DFT results

With DFT (r2SCAN), we obtain for ordered Ba0.5Sr0.5RhCoAs2 (space group C222) a calculated band gap of 0.00 eV.
With HSE12, we obtain for Ta5Rh (space group P4/mmm) (+2% equibiaxial strain in (001), other strain components zero) a calculated band gap of 0.00 eV.
With OFR2, we obtain for Mg2Sc3AlO8 (space group R-3m) a calculated band gap of 4.38 eV.
Calculations on W3Ru5 (space group P-6m2) with hybrid DFT (HSE06) yield a calculated band gap of 0.00 eV.
Calculations on Sr2CaO3 (space group P-3m1) with QSGW yield a calculated band gap of 6.70 eV.
Calculations on Hf2Ta3WC6 (space group P-3m1) with SCAN yield a calculated band gap of 0.00 eV.
With SCAN0, we obtain for KAg2Cl3 (space group Immm) a calculated band gap of 3.70 eV.
With DFT (r2SCAN), we obtain for InAl2Bi3 (space group Imm2) (in the unit cell of InAl2Sb3) (remark: doubtful: the gap is so narrow that the bands may be crossed or inverted) a calculated band gap of 0.05 eV.
Calculations on Heusler TiNi2Ga with r²SCAN+SOC yield a calculated band gap of 0.00 eV.
With hybrid DFT (HSE06), we obtain for Ge6SeS5 (space group Cm) a calculated band gap of 0.42 eV.
Calculations on BaNi2P2 (space group I4/mmm) (+2.4% biaxial strain in the (001) plane) with hybrid DFT (HSE06) yield a calculated band gap of 0.00 eV. In experiments on unstrained BaNi2P2 (I4/mmm), the band gap is 0 eV (a metal, no gap).
Calculations on La2Zn2Al4SiGe (space group Amm2) with rev-vdW-DF2 yield a calculated band gap of 0.00 eV.
Calculations on LuCu4Au (space group F-43m) with hybrid DFT (HSE06) yield a calculated band gap of 0.00 eV.
Calculations on GaAl2N3 (space group P4/nmm) (under biaxial strain of +2.4% in the (110) plane) with hybrid DFT (HSE06) yield a calculated band gap of 3.14 eV. Measurements on GaAl2N3 (alloy, P63mc) find a band gap of 4.87 eV (film, optical transmittance and reflectance).
With HISS, we obtain for TiMoGe (space group Pmm2) a calculated band gap of 0.00 eV.
Calculations on MnPt3Ga2 (space group P-3m1) with PBEsol+DMFT (remark: not the ground state) yield a calculated band gap of 0.00 eV.
Calculations on Hg2Br3I (space group Cm) with HSE06+D3 yield a calculated band gap of 3.09 eV.
With DFT (r2SCAN), we obtain for TiTaWCu (space group F-43m) a calculated band gap of 0.00 eV.
Calculations on ZrTi2W (space group P4/mmm) with PBEsol+DMFT yield a calculated band gap of 0.00 eV.
With LC-ωPBE, we obtain for Y2C3N6 (space group C2/m) (under biaxial strain of -2.4% in the (001) plane) a calculated band gap of 8.57 eV.
With r²SCAN+rVV10, we obtain for CoIn (space group Pm-3m) a calculated band gap of 0.00 eV.
Calculations on MgSc2HfO6 (space group R3) with r²SCAN0 yield a calculated band gap of 7.57 eV.
Calculations on selenium dioxide (space group Aea2) with r²SCAN+D3(BJ) yield a calculated band gap of 1.68 eV.
Calculations on RbK2P (space group Fm-3m) with hybrid DFT (HSE06) yield a calculated band gap of 1.60 eV.
With evGW@r²SCAN, we obtain for Na4BaSb2 (space group R-3m) (in the unit cell of Na4BaAs2) a calculated band gap of 2.05 eV.
Calculations on SnGe3Si6 (space group I-4m2) (-2% uniaxial strain along [110]) with hybrid DFT (HSE06) yield a calculated band gap of 0.67 eV.
Calculations on Y3Pd2Zn (space group P4/mmm) with PBEsol+SOC yield a calculated band gap of 0.00 eV.
With revPBE0, we obtain for CsLiTeCl6 (space group P312) (under 8 GPa pressure) a calculated band gap of 3.56 eV.
With hybrid DFT (HSE06), we obtain for TaMnIr2 (space group I-4m2) (remark: not the ground state) a calculated band gap of 0.00 eV.
With LDA+U, we obtain for Ag2MgSiTe4 (space group I-42m) a calculated band gap of 0.45 eV.
Calculations on HfSSe (space group Pnma) with evGW@r²SCAN yield a calculated band gap of 1.62 eV.
With vdW-DF3-opt2, we obtain for Sn3MgO4 (space group Amm2) a calculated band gap of 0.95 eV.